Task: estimate the r2SCAN result for NiGe (Pmmn, orthorhombic).
Answer: volume per atom 12.9 A^3/atom
In experiments on NiGe (Pnma), the volume is 13.40 Å³/atom (diffraction).

Q: What does PET-MAD-S 1.6 (machine-learned potential) give for Al₄Se₃O₂ (C2/m, monoclinic)?
A: The GH is 34.00 GPa, the Young's modulus E in the Hill approximation is 87.66 GPa, the Hill-averaged Poisson ratio is 0.289, the vL (polycrystal) is 5.186 km s⁻¹, the transverse acoustic velocity vT in polycrystalline form is 2.824 km s⁻¹ and the θD^el is 369.8 K.

Task: estimate the PBEsol result for BaSrAlTaO₆ (F4̄3m, cubic).
Answer: θD^el 561.9 K

Q: What does rev-vdW-DF2 give for ZrTa₂Nb₃ (P4/mmm, tetragonal)?
A: The density of states within about 0.2 eV of the Fermi energy is 1.548 states/eV per atom.

Task: estimate the r2SCAN result for BaAgAsSe₃ (P2₁/m, monoclinic).
Answer: calculated Eg (direct) 0.497 eV

Task: estimate the MS-PBEl result for VFeF₆ (R3̄, rhombohedral) (remark: doubtful: it includes the strain energy of another functional's geometry).
Answer: enthalpy of formation -2.53 eV per atom

Q: What does evGW0@r²SCAN give for BSb (P4₂/mnm, tetragonal)?
A: The calculated E_gap is 1.00 eV.

Q: What does vdW-DF2 give for HfAg (P2₁/m, monoclinic) (lattice fixed to that of HfPd)?
A: The calculated E_gap is 0.00 eV.

Task: estimate the PBEsol result for La2PtAu (Amm2).
Answer: volume per atom 25.4 A^3/atom

Task: estimate the vdW-DF-cx result for Y2ZnIn (P4/mmm).
Answer: density of states within about 0.2 eV of the Fermi energy 0.708 states/eV per atom, average Fermi velocity 3.150 10⁵ m/s, GH 35.25 GPa, Young's modulus E in the Hill approximation 89.46 GPa, elastic stiffness coefficient c11 89.12 GPa and elastic stiffness coefficient c12 50.09 GPa

Q: What does PBEsol give for WPd₂ (Immm, orthorhombic)?
A: The bulk modulus K is 271 GPa.

Task: estimate the HSE06 result for RbBrF₂ (R3̄m, rhombohedral) (lattice fixed to that of KBrF₂) (remark: doubtful: a control may not isolate what it is meant to, or may not be quite as described).
Answer: calculated E_gap 4.54 eV